{"compound": "wurtzite InP", "system": "[0001] axis strained uniaxially by -1%", "method": "PBE+D3(BJ)", "computed energy gap [eV]": 0.71, "experiment": "InP (P63mc): band gap 1.42 eV (nanostructure, 300 K, photoluminescence)"}
{"compound": "scandium indium nitride Sc6InN7", "space_group": "R-3m", "method": "PBE", "computed energy gap [eV]": 0.25}
{"compound": "Li2SrTa2O7", "space_group": "I4/mmm", "system": "+2.4% biaxial strain in the (001) plane, other dimensions held", "method": "HSE03", "computed energy gap [eV]": 3.31, "experiment": "unstrained Li2SrTa2O7 (I4/mmm): band gap 3.9 eV (powder, diffuse reflectance)"}
{"compound": "cadmium sulfide CdS", "space_group": "R3m", "method": "PBEsol", "computed energy gap [eV]": 1.21, "experiment": "CdS (hexagonal, P63mc): band gap 2.53 eV"}
{"compound": "indium gallium aluminum arsenide InGa2Al3As6", "space_group": "Pm", "system": "sheared by +1.5% between the [010] and [001] axes", "method": "PBE+D3", "computed energy gap [eV]": 0.91}
{"compound": "gallium aluminum arsenide Ga2AlAs3", "space_group": "P3m1", "method": "r2SCAN+D3(BJ)", "computed energy gap [eV]": 1.38}
{"compound": "platinum palladium nickel silicide PtPd2NiSi4", "space_group": "Pm", "system": "(001) plane strained biaxially by +3%, remaining dimensions unchanged", "method": "PBE", "computed energy gap [eV]": 0.00}
{"compound": "SrSbSe2F", "space_group": "P4/nmm", "system": "-2.4% biaxial strain in the (001) plane", "method": "RPBE+D3", "computed energy gap [eV]": 0.00}
{"compound": "Ni2OS", "space_group": "P-6m2", "system": "pressurized to 10 GPa", "method": "AM05", "computed energy gap [eV]": 0.00}
{"compound": "zirconium titanium sulfide ZrTiS4", "space_group": "P-3m1", "system": "sheared by +1.8% between the [0001] and [1-100] axes", "method": "HSE06", "remark": "doubtful: the step to a band edge, which was taken from another method's bands, may not hold here", "computed energy gap [eV]": 0.77}
{"compound": "CoCuSn", "space_group": "P63/mmc", "method": "PBEsol", "computed energy gap [eV]": 0.00}
{"compound": "indium selenide InSe", "system": "free-standing 2D crystal", "method": "HSEsol", "computed energy gap [eV]": 2.50}